We ran r2SCAN+rVV10 on Sb4SiSe4 (P-3m1) and found that its E_form is -0.11 eV per atom.

We ran r²SCAN on AuCu3-type Pd3Mg(110) surface and found that its electron work function is 4.47 eV.

When IrInO4 (Cmmm) is calculated with r²SCAN, the mass density is 8.64 g/cm3, the energy above the convex hull of competing phases is 29 meV per atom and the cohesive energy E_c is 4.70 eV per atom.

We ran the study of a defect (r2SCAN, along one configuration coordinate) on C_O in Ti2Zr3Pb5O15 (Cm) and found that its full width at half-maximum (FWHM) of the defect-related PL band at room temperature is 0.54 eV and its Huang-Rhys factor of the defect is 15.5.

Experimentally, NdPt (Pnma) has a formation enthalpy of -208.8 kJ/mol (direct synthesis calorimetry at 1477 K). When NdPt (Pnma) is calculated with r²SCAN, the E_form is -1.25 eV per atom.

We ran r²SCAN on Ga3NiV12 (Pmmm) (remark: the magnetic order is undecided) and found that its magnetic moment is 0.00 μ_B/atom.

We ran r²SCAN on Ag8Cu8Hg8CrGe7S32 (I-4) and found that its calculated band gap E_g is 0.35 eV.

We ran HSE06 on Pb2CdO2Cl2 (C2/m) and found that its calculated direct band gap is 3.50 eV.

When ZnCu2GeTeSe3 (Cm) is calculated with the study of doping limits (r2SCAN+rVV10, against HSE06's band edges), the n-type doping limit below the CBM is 0.42 eV, the p-type Fermi-level pinning energy above the valence-band maximum is -0.17 eV and the doping limit (lesser of n-type and p-type) is -0.17 eV.

We ran r2SCAN+rVV10 on CaZn2Se3 (Cc) and found that its mass density is 4.36 g/cm3, its energy above the convex hull of competing phases is 164 meV per atom and its cohesive energy E_c is 3.45 eV per atom.

When Ag32TaSc31 (Im-3m) is calculated with PBEsol, the volume per atom is 19.3 Å^3/atom.

When NiZr2Ge2 (C2/m) is calculated with r²SCAN, the E_form is -0.85 eV per atom.

When Bi2Sb2Te3Se3 (R3m) is calculated with HSE06, the calculated direct band gap is 0.58 eV and the calculated E_gap with SO coupling is 0.00 eV.

In the lab, Cr2MnO4 (Fd-3m) shows a band gap of 2.5 eV (single crystal, 10 K, optical conductivity onset from reflectivity) and a density of 4.97 g/cm³ (spinel). When spinel Cr2MnO4 is calculated with HSE06, the calculated direct band gap is 4.26 eV and the mass density is 4.96 g/cm3.

When chalcopyrite ZnSiAs2 (I-42d) is calculated with the study of doping limits (r2SCAN, against HSE06's band edges), the n-type doping limit below the CBM is 0.445 eV and the p-type Fermi-level pinning energy above the valence-band maximum is -0.37 eV.

When Rh9WTi2 (R3m) is calculated with r²SCAN, the bulk modulus is 271 GPa.

Experimentally, HfF4 (C2/c) has a volume of 11.89 Å³/atom (diffraction). We ran r²SCAN on HfF4 (C2/c) and found that its volume per atom is 12.0 Å^3/atom.

We ran r²SCAN on Ga4Ti3Hf2 (Cmcm) and found that its volume per atom is 17.2 Å^3/atom.

We ran r2SCAN+rVV10 on Sc4Sb3Se (R-3m) and found that its shear modulus μ is 46 GPa and its tensile modulus is 115 GPa.

We ran r2SCAN+rVV10 on SnCdCu2TeS3 (Cm) and found that its mass density is 5.28 g/cm3, its energy above the convex hull of competing phases is 39 meV per atom and its cohesive energy E_c is 3.53 eV per atom.

We ran r²SCAN on CrSi35C36 (P3m1) (remark: the magnetic order is undecided) and found that its magnetic moment is 0.03 μ_B/atom.

When BiY6S3 (P2_1/m) is calculated with r²SCAN, the bulk modulus is 71 GPa.

We ran G0W0@r2SCAN on V2ScCs3O8 (P-3m1) (atoms: as cut) and found that its calculated G0W0 band gap is 5.52 eV.

We ran r2SCAN+U on betaII-CoLi2SiO4 (gap: HSE06, wavelength: 589, thickness: 500) and found that its calculated Kane energy E_P of the lowest direct interband transition is 0.01 eV.

When 2H-MoS2 (P63/mmc) is calculated with HSE06, the calculated direct band gap is 2.08 eV and the calculated E_gap with SO coupling is 1.46 eV.

When ZrBiO4 (P-1) is calculated with derived from HSE06, and from the study of self-trapping (r2SCAN, with the carrier's self-interaction removed), with any spin-orbit correction, the calculated band gap (including any spin-orbit correction) minus the self-trapped hole level depth is 1.20 eV.

When Cu2SnSe2S (Cc) is calculated with HSE06, the calculated band gap E_g is 0.37 eV.

We ran r²SCAN on VFe2Si(110) surface (Fm-3m) and found that its γ_surf is 2.39 J m⁻².

We ran r2SCANh on Ti16Ca7BaO40 (Fmm2) and found that its magnetic moment is 0.00 μ_B/atom.

When Li3Au2In3 (R3m) is calculated with r²SCAN, the volume per atom is 18.0 Å^3/atom.

When GdBiBr6 (C2) is calculated with r2SCAN+rVV10 (remark: the magnetic order is undecided), the magnetic moment is 0.88 μ_B/atom.

We ran PBEsol on Zr3Si(101) surface (P4_2/n) and found that its γ_surf is 1.94 J m⁻².